Zr<sub>5</sub>Sb<sub>3</sub>N (P6<sub>3</sub>/mcm, No. 193) | r²SCAN | formation energy per atom: -1.0 eV per atom
ZnHg<sub>2</sub>S<sub>3</sub> (Cmc2<sub>1</sub>, No. 36) | r2SCAN+rVV10 | formation energy per atom: -0.5 eV per atom
ScIn2 (Cmmm) | r²SCAN | formation energy per atom: -0.5 eV per atom
Ru<sub>2</sub>MgLa<sub>2</sub> (C2/c, No. 15) | r²SCAN | formation energy per atom: -0.2 eV per atom
RuAg<sub>24</sub>P<sub>7</sub>Te<sub>32</sub> (Cm, No. 8) | r2SCAN+rVV10 | formation energy per atom: 0.0 eV per atom
HfCuCsTe<sub>3</sub> (P2<sub>1</sub>/m, No. 11) | r2SCAN+rVV10 | formation energy per atom: -0.9 eV per atom
Al<sub>3</sub>Cu<sub>2</sub>Tb (P6/mmm, No. 191) | r²SCAN | formation energy per atom: -0.5 eV per atom
Sr<sub>6</sub>CaHfB<sub>6</sub>O<sub>18</sub> (R-3, No. 148) | r²SCAN | formation energy per atom: -3.1 eV per atom
SnVO2 (R-3m) | r²SCAN | formation energy per atom: -1.9 eV per atom
quaternary Heusler SnNiCoMn (F-43m, No. 216) | r2SCAN+rVV10 | formation energy per atom: -0.2 eV per atom
ordered MnNiGe<sub>0.5</sub>Si<sub>0.5</sub> (Pmn2<sub>1</sub>, No. 31) | r²SCAN | formation energy per atom: -0.4 eV per atom
Pd<sub>7</sub>ScGe<sub>2</sub> (I4/mmm, No. 139) | r²SCAN | formation energy per atom: -0.7 eV per atom
LiRhGe (P4/nmm) | r²SCAN | formation energy per atom: -0.6 eV per atom
ordered Hf<sub>2.75</sub>Ti<sub>0.25</sub>O<sub>3</sub>N<sub>2</sub> (Pmm2, No. 25) | r²SCAN | formation energy per atom: -2.9 eV per atom
Bi<sub>2</sub>CaSe<sub>4</sub> (R-3m, No. 166) | HSE | formation energy per atom: -0.9 eV per atom
Sn<sub>6</sub>FeLa<sub>17</sub>O<sub>36</sub> (P1, No. 1) | r²SCAN | formation energy per atom: -3.0 eV per atom
PdBi<sub>16</sub>Ge<sub>16</sub>Te<sub>47</sub> (P1, No. 1) | r2SCAN+rVV10 | formation energy per atom: -0.2 eV per atom
ThCu3 (P63/mmc) | r²SCAN | formation energy per atom: -0.1 eV per atom
Ag<sub>2</sub>CaSe<sub>2</sub> (P-3m1, No. 164) | r²SCAN | formation energy per atom: -1.0 eV per atom
Ag<sub>4</sub>Ga<sub>3</sub>RhS<sub>8</sub>O<sub>32</sub> (C2/m, No. 12) | r2SCANh | formation energy per atom: -1.4 eV per atom
Ni6Al2B (Fm-3m) | r2SCAN+rVV10 | formation energy per atom: -0.4 eV per atom
Sc<sub>4</sub>Sb<sub>3</sub>S (Cmmm, No. 65) | GGA-PBEsol | formation energy per atom: -1.2 eV per atom
V<sub>2</sub>HfO<sub>7</sub> (Pa-3, No. 205) | r2SCAN+U | formation energy per atom: -2.8 eV per atom
gamma-TeO2 (P212121) | HSE | formation energy per atom: -0.9 eV per atom; vs experiment: TeO2 (P41212): formation enthalpy = -322.7 kJ/mol
PuCe<sub>6</sub>O<sub>12</sub> (R-3, No. 148) | r²SCAN | formation energy per atom: -3.7 eV per atom
Gd<sub>3</sub>NSe<sub>3</sub> (Pnma, No. 62) | r²SCAN | formation energy per atom: -2.1 eV per atom
Zn<sub>3</sub>Ag<sub>2</sub>Ba (P6/mmm, No. 191) | r²SCAN | formation energy per atom: -0.2 eV per atom
Ti<sub>3</sub>Bi<sub>2</sub>La<sub>2</sub>O<sub>12</sub> (Aea2, No. 41) | r²SCAN | formation energy per atom: -3.0 eV per atom
Al<sub>3</sub>Os (P4<sub>2</sub>/mnm, No. 136) | r2SCAN+rVV10 | formation energy per atom: -0.4 eV per atom
Cd2BeO3 (Cmc21) | HSE | formation energy per atom: -1.6 eV per atom
Al<sub>6</sub>Fe<sub>5</sub>Mn (Cmmm, No. 65), spin-unpolarized | r²SCAN | formation energy per atom: 0.0 eV per atom
Ir3Si5 (P21/c) | HSE | formation energy per atom: -0.8 eV per atom